{"formula": "ordered SnSSe0.5Te0.5", "sg": "P1", "case": "Se_Sn^0 defect (site 3 of 4), 24-atom supercell, referenced to the pure elements", "xc": "rVV10", "formation energy E_f [eV]": 1.43}
{"formula": "Cd2MgSeTe2", "sg": "P3m1", "xc": "GGA-PBEsol", "calculated direct band gap [eV]": 0.393}
{"formula": "Ca2N", "sg": "R-3m", "case": "(11-20) surface, 5.4 Å film", "observed": "Ca2N (R-3m): work function = 3.5 eV (photoemission)", "xc": "GGA-PBE", "work function Φ [eV]": 2.42}
{"formula": "C3CrMoTa", "sg": "P3m1", "case": "N_C defect (next to 3 Cr and 3 Mo), +1% (0001) epitaxial strain, dopant fraction 1/12", "xc": "GGA-PBE", "N(E) within ~0.4 eV of E_F [states/eV per atom]": 0.452, "spin polarisation in the vicinity of the Fermi level [%]": 13.68, "cell spin magnetic moment [Bohr magnetons]": 7.961, "max. atomic spin moment m_s [Bohr magnetons]": 1.850}
{"formula": "ordered MoSe0.25S1.25Te0.5", "case": "sheet", "xc": "r²SCAN", "enthalpy of mixing from the two-dimensional end members Mo2S3Te and Mo2Se3Te of the same structure type [meV per atom]": 2.917}
{"formula": "Hf5N8Si", "sg": "F-43m", "case": "Al_Hf defect (6-fold site), 20% Al doping", "xc": "SCAN", "cell spin magnetic moment [Bohr magnetons]": 0.968, "max. atomic spin moment m_s [Bohr magnetons]": 0.114}
{"formula": "wurtzite AlP", "sg": "P63mc", "case": "(11-20) surface, 9.7 Å film", "xc": "r²SCAN", "surface energy [J m⁻²]": 0.96}
{"formula": "ferroelectric LiNbO3", "sg": "R3c", "observed": "smallest direct gap = 4.3 eV (single crystal, 298 K, direct transition)", "xc": "HSE06@PBE", "calculated direct band gap [eV]": 5.499}
{"formula": "InN3Sc2", "sg": "P-3m1", "case": "(10-10) slab, 11.1 Å thick layer", "xc": "r²SCAN", "surface energy [J m⁻²]": 3.05}
{"formula": "GST124 (GeSb2Te4)", "sg": "R-3m", "case": "Ga_Ge defect, 1 out of 4", "xc": "GGA-PBEsol", "N(E) within ~0.4 eV of E_F [states/eV per atom]": 0.442}
{"formula": "GaN3Sc2", "sg": "P-1", "case": "Hf_Sc defect (site 3 of 3), 1 out of 8", "xc": "GGA-PBE", "a-axis length [angstrom]": 3.138, "unit-cell parameter b [angstrom]": 5.464, "unit cell dimension c [angstrom]": 8.263, "mean distance between the dopant and its 6 nearest neighbours [angstrom]": 2.212, "volume change per atom [%]": 0.244}
{"formula": "Lu2O3", "case": "(0001) film, about 12 Å thick", "xc": "HSE06", "calculated direct band gap [eV]": 5.482}
{"formula": "Mo2W", "sg": "Cmmm", "case": "(010) slab, 13.2 Å thick layer", "xc": "GGA-PBEsol", "N(E) within ~0.2 eV of E_F [states/eV per atom]": 0.667}
{"formula": "ZnO", "sg": "I4/mmm", "case": "neutral Zn vacancy, under -0.8% of biaxial strain in the (001) plane, 32-atom cell, Zn-rich", "xc": "r²SCAN", "remark": "doubtful: it includes the strain energy of another functional's geometry", "formation energy E_f [eV]": 4.32}
{"formula": "CdNiSnZn", "sg": "P3m1", "xc": "SevenNet-l3i5 (machine-learned potential)", "arithmetic mean of the Voigt and Reuss shear moduli [GPa]": 15.35, "Hill-averaged Young's modulus [GPa]": 42.37, "C11 [GPa]": 74.83, "C12 [GPa]": 46.06, "C13 [GPa]": 42.39, "C33 [GPa]": 132.3}
{"formula": "ordered Sn0.25Si1.25Ge0.5C", "sg": "P3m1", "case": "Bi_Si defect (site 4 of 5), 1 out of 15", "xc": "GFN1-xTB (tight binding)", "N(E) within ~0.4 eV of E_F [states/eV per atom]": 0.101}
{"formula": "Cu5Zn", "sg": "P-3m1", "case": "(10-10) slab, 4.4 Å thick layer", "xc": "GGA-PBEsol", "remark": "doubtful", "N(E) within ~0.2 eV of E_F [states/eV per atom]": 0.386}
{"formula": "La4N3H3", "sg": "P2/m", "case": "(100) surface, 12.0 Å film", "xc": "GGA-PBEsol", "electron affinity (EA) [eV]": 2.58}
{"formula": "ordered Sn0.5Si0.5O2", "sg": "P2_12_12", "case": "(010) slab, 4.9 Å thick layer", "xc": "r2SCAN+rVV10", "ionization energy [eV]": 8.43}
{"formula": "ordered InP0.75Sb0.25", "sg": "I-42m", "xc": "GFN1-xTB (tight binding)", "mean atomic volume [A^3/atom]": 28.1}
{"formula": "Ca2In2O5", "sg": "Ima2", "case": "Sn_In defect (4-fold site), 1 out of 8", "xc": "GGA-PBE", "calculated max. energy gap near E_F [eV]": 0.771, "calculated E_LUMO − E_HOMO [eV]": 0.000}
{"formula": "rhombohedral antimony", "sg": "R-3m", "case": "H_i^0 defect, calculated in a cell of 32 atoms", "xc": "GGA-PBEsol", "maximum host-atom displacement [angstrom]": 0.225}
{"formula": "24H-cadmium iodide", "case": "sheet, 1L", "xc": "optB88-vdW", "energy of cleavage [J m⁻²]": 0.24}
{"formula": "ordered In0.75Ga0.25Te0.5Se0.25S0.25", "sg": "Cm", "xc": "MACE-MPA-0+D3(BJ) (machine-learned potential)", "bulk modulus K [GPa]": 26}
{"formula": "ordered MgSn2.5Ge0.5O4", "sg": "Pm", "xc": "GGA-PBEsol", "calculated density [g/cm³]": 5.881, "average nearest-neighbor distance [angstrom]": 2.072, "a-axis length [angstrom]": 4.346, "unit-cell parameter b [angstrom]": 3.962, "unit cell dimension c [angstrom]": 13.96, "β (conventional cell) [deg]": 98.20}
{"formula": "tin dioxide (SnO2)", "sg": "P3_121", "observed": "SnO2 (P42/mnm): volume = 11.92 Å³/atom (diffraction)", "xc": "SevenNet-0+D3(BJ) (machine-learned potential)", "mean atomic volume [A^3/atom]": 15.8}
{"formula": "barium sulfide (BaS)", "sg": "P6_3/mmc", "case": "(11-20) slab, 10.9 Å thick layer", "observed": "BaS (cubic, Fm-3m): ionisation energy = 4.9 eV (298 K, photoelectric threshold)", "xc": "HSE06@PBE", "ionization energy [eV]": 4.64}
{"formula": "SnSi2", "sg": "Imm2", "xc": "BLYP", "heat of formation [eV atom⁻¹]": 0.13}
{"formula": "Ba2NbO6Zr", "sg": "P4/mmm", "case": "Ag_Ba defect, 1 out of 8", "xc": "GGA-PBEsol", "N(E) within ~0.4 eV of E_F [states/eV per atom]": 0.175}
{"formula": "GeLiO5Ta", "sg": "C2/c", "case": "Ga_Ge defect, 1 out of 4", "xc": "rSCAN", "cell spin magnetic moment [Bohr magnetons]": 1, "max. atomic spin moment m_s [Bohr magnetons]": 0.229}
{"formula": "germanium dioxide (GeO2)", "sg": "P6_322", "observed": "GeO2 (phase not stated): formation enthalpy = -580 kJ/mol (298 K)", "xc": "GGA-PBE", "heat of formation [eV atom⁻¹]": -1.55}
{"formula": "Mo2SSe3", "sg": "P2/m", "case": "sheet, 3 layers", "xc": "LAK", "remark": "doubtful", "ionization energy [eV]": 4.96}